First-principles data

With AK13, we obtain for Pb2HgS2Te (I-4m2) a computed smallest direct gap of 1.531 eV.
Calculations on NaNbWO6 (P-42_1m) (biaxial ε∥ = -0.5%, (001) plane) with evGW0@r2SCAN yield a computed smallest direct gap of 4.185 eV.
With HISS, we obtain for a two-dimensional crystal of ordered Hf0.75Ti0.25S2 (constrained to the Hf3TiSe8 lattice) a computed smallest direct gap of 2.265 eV.
Calculations on Ag3PO4 (P-43n) (biaxial ε∥ = +1.5%, (001) plane) with PBE0 yield a computed smallest direct gap of 2.609 eV and a median energy of the optical transitions of 10.91 eV.
Calculations on Cl (Cmce) (under 6 GPa) with DFT (LDA) yield a computed smallest direct gap of 1.984 eV.
With DFT-PBEsol, we obtain for ordered Mg0.25Cd0.25Zn0.5S (I-42m) (biaxial ε∥ = +2.25%, (001) plane) a computed smallest direct gap of 1.900 eV.
With GW (G0W0@HSE06), we obtain for BaGe3O4 (P-62c) a computed smallest direct gap of 3.701 eV.
Calculations on C6Cl2N2S4 (P21/c) (at 6 GPa) with HSE06+D3(BJ) yield a computed smallest direct gap of 1.160 eV.
With DFT-HSE06, we obtain for CsHgInF6 (P312) a computed smallest direct gap of 5.036 eV.
Calculations on Ge2OF2 (P42/nmc) with PBE0@PBE yield a computed smallest direct gap of 4.620 eV.
Calculations on In2GeS5 (P1) with AM05 yield a computed smallest direct gap of 1.728 eV.
Calculations on W2CrSe4Te2 (P3m1) ((0001) in-plane biaxial strain of +1.5%, no out-of-plane cell relaxation) with DFT-HSE06 yield a computed smallest direct gap of 1.084 eV.
With r2SCANh, we obtain for C9H5N (P-1) (biaxial ε∥ = -0.75%, (001) plane) a computed smallest direct gap of 3.734 eV.
Experiment gives unstrained GeO2 (rutile, P42/mnm) a band gap of 4.68 eV (10 K, optical absorption). Calculations on α-cristobalite GeO2 (uniaxially strained by +2% along [100]) with DD-RSH-CAM yield a computed smallest direct gap of 8.265 eV.
With DFT-HSE06, we obtain for Tl2NbO3F (I4mm) (uniaxially strained by -1% along [100]) a computed smallest direct gap of 3.626 eV.
Calculations on ordered Mg0.5Zn0.5S (Pmc2_1) (uniaxially strained by -2.4% along [010]) with M05-2X yield a computed smallest direct gap of 6.014 eV.